Simulation summary

Ba2FePaO6 [Fm-3m] was studied in r2SCAN+U, where its calculated energy gap equals 2.58 eV.
AgBSe₂ [I4̄2d, #122] was studied in HSEsol, where its calculated energy gap equals 2.46 eV.
Within r2SCAN+rVV10, RuAlO₄ [C2/m, #12] is found to have a calculated energy gap of 0.20 eV.
Within r2SCAN meta-GGA, Li₃SF [Pm3̄m, #221] is found to have a calculated energy gap of 5.38 eV.
IrBS₃ [C2/c, #15] was studied in HSE06 hybrid DFT, where its calculated energy gap equals 1.31 eV.
Within HSE06 hybrid DFT, CrLiRbO₄ [P31c, #159] is found to have a calculated energy gap of 4.43 eV.
Within r2SCAN+rVV10, GeH₃AsO₆ [P6₃, #173] is found to have a calculated energy gap of 4.10 eV.
GaSe₃S₃Cl₃ [P1̄, #2] was studied in r2SCAN+D4, where its calculated energy gap equals 2.04 eV.
Within r2SCAN meta-GGA, NbHfF₃ [Pmmm, #47] is found to have a calculated energy gap of 0.00 eV.
Pt₂Pd₄Eu₂B [Imm2, #44] was studied in r2SCAN meta-GGA, where its calculated energy gap equals 0.00 eV.
In₄Ir [Cmmm, #65] was studied in r2SCAN meta-GGA, where its calculated energy gap equals 0.00 eV.
Within DD-r2SCANH with spin-orbit coupling, matlockite-type calcium fluorobromide is found to have a calculated energy gap of 8.02 eV.
Within r2SCAN+U+rVV10, CrFeBr₄ [Fdd2, #43] is found to have a calculated energy gap of 1.31 eV.
potassium hexachlorotantalate(V) (KTaCl₆) [P4/n, #85] was studied in r2SCAN+rVV10, where its calculated energy gap equals 3.15 eV.
PdAgCs₂Cl₅ [P4/mmm, #123] was studied in r2SCAN+rVV10, where its calculated energy gap equals 0.65 eV.
potassium thioantimonate (K₃SbS₄) [I4̄3m, #217] was studied in HSE06 hybrid DFT, where its calculated energy gap equals 3.37 eV.
Within r2SCAN+D4, iodargyrite (silver iodide) is found to have a calculated energy gap of 1.86 eV. Measurements on AgI (P63mc) find a band gap of 2.8 eV.
Mg3Hf2Ta2S8 [P1] was studied in r2SCAN meta-GGA, where its calculated energy gap equals 0.39 eV.
Within HSE06 with spin-orbit coupling, NaCl-type tin selenide is found to have a calculated energy gap of 0.20 eV. Measurements on SnSe (Pnma) find a band gap of 0.91 eV (300 K, optical absorption edge).
Zr5Sn3B [P63/mcm] was studied in r2SCAN meta-GGA, where its calculated energy gap equals 0.00 eV.
W₂YCsO₈ [P2/c, #13] was studied in HSE06 hybrid DFT, where its calculated energy gap equals 5.35 eV.
Within HSE06 hybrid DFT, GaZnCsAs₂ [I4̄m2, #119] is found to have a calculated energy gap of 0.15 eV.
Within DD-r2SCANH with spin-orbit coupling, BeZnSi₂O₆ [C222, #21] is found to have a calculated energy gap of 8.42 eV.
silver antimony selenide (AgSbSe₂) [R3̄m, #166] was studied in HSEsol, where its calculated energy gap equals 0.14 eV. Experimentally, AgSbSe2 (Fm-3m) has a band gap of 0.58 eV (298 K).